Computed values

- La2GeTe (10-17) (R-3m): r2SCAN+rVV10 work function 3.93 eV
- BaCu6Au2Te3 (P4mm), (110) surface: DFT (r2SCAN) work function 4.02 eV
- kagome iron monostannide (0001) (P6/mmm): DFT (r2SCAN) work function 4.68 eV; vs experiment: FeSn (hexagonal kagome (alternating Fe3Sn and Sn2 layers), P6/mmm): work function 4.1 eV (film, (0001) face, secondary electron cut-off photoemission)
- iridium ditelluride (201) (Pa-3): r2SCAN+rVV10 work function 4.75 eV; vs experiment: IrTe2 (P-3m1): work function 5.3 eV (single crystal, (001) face, 298 K, photoemission secondary-electron edge)